Computed values

At the PBE level, MoZrHf6N4 [Imm2, No. 44] shows an electronic density of states near the Fermi level (within about 0.4 eV) of 0.480 states/eV per atom.

According to PBE, a neutral Zr vacancy (V_Zr) in ordered Hf0.6Zr0.4N [R-3m, No. 166] (supercell of 30 atoms) has a mean outward NN displacement Δr around the defect of 0.074 Å and a displacement d_max of the most displaced host atom of 0.092 Å.

At the PBEsol+U level, bronze-phase TiO2(001) surface (t_film = 12.4 Å) shows a VBM depth below vacuum of 6.79 eV. In experiments on TiO2 (P42/mnm), the ionisation energy is 7.36 eV (single crystal, (001) face, photoelectron spectroscopy).

According to LDA, ZrSiC2 [R3m] (remark: doubtful) has a relative permittivity εr (electronic contribution, averaged over directions) of 14.76 and an isotropically averaged refractive index n(λ → ∞) of 3.842.